When tetragonal Cu2Ag2SnSb (space group P4mm) is calculated with DFT-r2SCAN, the volume is 18.2 Å³ per atom.
When rhombohedral SrCu2Al (space group R-3m) is calculated with DFT-HSE06, the volume is 21.7 Å³ per atom.
We ran MS-PBEl on orthorhombic LaPdInGa2 (space group F222) and found that its volume is 20.9 Å³ per atom.
We ran DFT-r2SCAN on orthorhombic BaSrCaSiCl2 (space group Imm2) and found that its volume is 32.2 Å³ per atom.
When rhombohedral Ca2AsPS6 (space group R3) ((0001) plane strained biaxially by -1%) is calculated with vdW-DF3-opt2, the volume is 23.6 Å³ per atom.
When rhombohedral GaAlO3 (space group R-3) is calculated with DFT-PBEsol, the volume is 9.1 Å³ per atom.
We ran PET-MAD-S 1.6 (machine-learned potential) on monoclinic Pt4Si3Ge (space group Pm) and found that its volume is 15.5 Å³ per atom.
We ran DFT-r2SCAN on Ba2GeSiN4 (space group I-4) and found that its volume is 15.1 Å³ per atom.
We ran DFT-PBEsol on rock salt barium monoxide (space group Fm-3m) and found that its volume is 20.7 Å³ per atom.
We ran MACE-MPA-0 (machine-learned potential) on trigonal YGa4AlAs6 (space group P3m1) and found that its volume is 25.2 Å³ per atom.
When monoclinic Sr3Al2As4 (space group C2/c) ((100) plane strained biaxially by -0.75%) is calculated with DFT-r2SCAN, the volume is 26.7 Å³ per atom.
We ran DFT-PBEsol on cubic Sn6SiO8 (space group F-43m) and found that its volume is 18.2 Å³ per atom. Experiment gives Sn6SiO8 (P63mc) a volume of 18.77 Å³/atom (diffraction).
When orthorhombic KGaO2 (potassium metagallate) (space group Pna2_1) is calculated with r²SCAN+rVV10, the volume is 15.0 Å³ per atom. Measurements on KGaO2 (Pbca) find a volume of 15.07 Å³/atom (diffraction).
We ran DFT-HSE06 on rhombohedral Ti2FeB6 (space group R-3m) and found that its volume is 8.4 Å³ per atom.
We ran r²SCAN+SOC on trigonal VHfMoC3 (space group P-3m1) and found that its volume is 10.5 Å³ per atom.
We ran DFT-PBEsol on orthorhombic BaO3 (space group Aea2) (at 2.5 gigapascals) and found that its volume is 15.6 Å³ per atom.
We ran optB86b-vdW on RhIrCu4 (space group P4/mmm) and found that its volume is 12.6 Å³ per atom.
When tetragonal ScZrRu2 (space group P4/mmm) is calculated with MACE-MPA-0 (machine-learned potential), the volume is 17.2 Å³ per atom.
When orthorhombic NaPSSe2 (space group Immm) is calculated with DFT-r2SCAN, the volume is 27.5 Å³ per atom.
We ran MS-B86bl on hexagonal YRu6P4 (space group P-6m2) and found that its volume is 13.9 Å³ per atom.
We ran DFT-r2SCAN on orthorhombic Ga3AlSb4 (space group Amm2) and found that its volume is 29.0 Å³ per atom.
We ran SOGGA11-X on orthorhombic CdHg2Te3 (space group Cmc2_1) and found that its volume is 36.2 Å³ per atom.
We ran HISS on triclinic HfTa2Nb2 (space group P-1) and found that its volume is 18.9 Å³ per atom.
We ran DFT-PBEsol on cubic LaFeF6 (space group Fm-3m) ((110) plane strained biaxially by -1.6%) and found that its volume is 18.9 Å³ per atom.
When Mg3Zn2SeTe4 (space group R3m) is calculated with DFT-PBEsol, the volume is 29.8 Å³ per atom.
When triclinic HfNbSn2S4Se4 (space group P-1) is calculated with r²SCAN+D3(BJ), the volume is 24.0 Å³ per atom.
When triclinic Na2In2SiGe3O12 (space group P1) is calculated with DFT-r2SCAN, the volume is 12.3 Å³ per atom.
We ran r²SCAN+D4 on tetragonal In4As2PSb (space group I-4) ((001) plane strained biaxially by -1%) and found that its volume is 28.8 Å³ per atom.
We ran DFT-PBEsol on K2ScO6Cl (space group Fm-3m) and found that its volume is 11.0 Å³ per atom.
We ran HSE12s on cubic Ni2Sn (space group Fd-3m) and found that its volume is 13.6 Å³ per atom.
We ran PET-OMAD-S (machine-learned potential) on tetragonal WNb2Mo3 (space group P4/mmm) and found that its volume is 16.0 Å³ per atom.
We ran DFT (LDA) on MgScPdIn (space group F-43m) and found that its volume is 18.0 Å³ per atom.